Formula & Space group & System & Theory & Remark & Result & measured \\
\hline
triclinic RbLi₂BiBrCl₅ & P1 & - & DFT-HSE06 & doubtful: it includes the strain energy of another functional's geometry & energy of mixing from RbLi2BiCl6 and RbLi2BiBr6 in the R-3 structure -0.324 meV/atom & - \\
tetragonal MgZn₃O₄ & P4̄m2 & - & DFT-HSE06 & - & calculated band gap 2.93 eV & Mg0.25Zn0.75O (alloy, wurtzite, P63mc): band gap 3.8 eV (film, 300 K, optical absorption) \\
monoclinic K₂ThCu₂S₄ & C2/m & - & DFT-PBEsol & - & calculated band gap 0.96 eV & band gap 2.17 eV (optical measurement) \\
triclinic Be₂Al₂Si₂P₅N & P1 & under uniaxial strain of -1.2% in the [100] direction & DFT-PBEsol & doubtful & static dielectric constant 12.9 & - \\
Ca2SnPtO6 & C2/m & - & DFT-r2SCAN & doubtful & mean electron effective mass 1.17 electron masses & - \\
hexagonal Mg₄IrPtIn₂ & P6̄m2 & - & DFT (LDA) & - & density of states within about 0.2 eV of the Fermi level 0.515 states/eV per atom & - \\
trigonal IrCu₄Al₃ & P3m1 & - & MACE-MPA-0 (machine-learned potential) & - & elastic constant C44 42.43 GPa; Poisson's ratio (Hill average) 0.337; longitudinal speed of sound in a polycrystal 4.870 km/s; transverse speed of sound in a polycrystal 2.416 km/s; elastic Debye temperature 337.8 K & - \\
tetragonal Cu₃Ge & I4/mmm & - & DFT-r2SCAN & - & volume 12.4 Å³ per atom & - \\